{"formula": "VOCl2Br", "sg": "C2/m", "xc": "r²SCAN", "remark": "doubtful", "m_h* (harmonic average over directions) [m_0]": 1.309}
{"formula": "In2Ca3Ge", "sg": "Cmmm, orthorhombic", "xc": "r2SCAN+rVV10", "atomic volume [Å^3/atom]": 26}
{"formula": "Sn4Mn4In3Li", "sg": "I4mm, tetragonal", "xc": "HSE12s", "atomic volume [Å^3/atom]": 24}
{"formula": "BiFeO4", "sg": "Cmmm, orthorhombic", "xc": "HISS", "remark": "doubtful", "calculated band gap [eV]": 2.2}
{"formula": "GeSi5N8", "sg": "F-43m, cubic", "case": "at 2 GPa", "xc": "GGA-PBEsol", "calculated band gap [eV]": 3.4}
{"formula": "Pb2MgSe3", "sg": "P-3m1, trigonal", "xc": "r²SCAN", "m_h* (harmonic average over directions) [m_0]": 0.206}
{"formula": "Na2ZnSnSeS3", "sg": "Cm", "xc": "GGA-PBEsol", "remark": "doubtful", "m_h* (harmonic average over directions) [m_0]": 1.284}
{"formula": "TaRbSCl4", "sg": "C2, monoclinic", "xc": "GGA-PBEsol", "mean nearest-neighbour distance of Cl [angstrom]": 2.362}
{"formula": "Al2Ga2As3Sb", "sg": "C2, monoclinic", "case": "-3% biaxial strain in the (001) plane", "xc": "HISS", "calculated smallest direct gap [eV]": 1.732, "ΔE vs. the undeformed cell [meV atom⁻¹]": 20.28, "average of the two in-plane principal stresses (tension taken as positive) [GPa]": -4.641}
{"formula": "CdI2-type SiS2", "case": "+2.25% uniaxial strain along [11-20], other dimensions held", "xc": "HSE06+D3(BJ)", "remark": "without LO-TO splitting", "highest-frequency Γ mode without LO–TO splitting [cm⁻¹]": 588, "measured": "unstrained SiS2 (bulk chain structure of edge-sharing tetrahedra, Ibam): highest zone-centre phonon = 630 cm⁻¹ (Raman)"}
{"formula": "Ga4SrS7", "sg": "C2/c, monoclinic", "xc": "HSE", "atomic volume [Å^3/atom]": 25}
{"formula": "NbWRu6Si4", "sg": "I4/mmm", "case": "at 6 GPa", "xc": "GGA-PBEsol", "atomic volume [Å^3/atom]": 13}
{"formula": "AuRhNb6", "sg": "Pm-3, cubic", "xc": "HSE", "calculated band gap [eV]": 0.0}
{"formula": "R-Nb2O5", "sg": "C2/m, monoclinic", "case": "-3% uniaxial strain along [001]", "xc": "GGA-PBEsol", "orientationally averaged electronic relative permittivity ε_r,∞": 5.800, "polarization-averaged long-wavelength refractive index": 2.408, "measured": "unstrained Nb2O5 (B, C2/c): refractive index = 2.64 (at 632.8 nm)"}
{"formula": "CdZnTe2", "sg": "Pmn21", "xc": "GGA-PBEsol", "atomic volume [Å^3/atom]": 31}
{"formula": "Ge3Te4", "sg": "R-3m, rhombohedral", "xc": "HSE03", "remark": "doubtful", "electronic DOS in a window of about ±0.2 eV centered on the Fermi energy [states/eV per atom]": 0.610}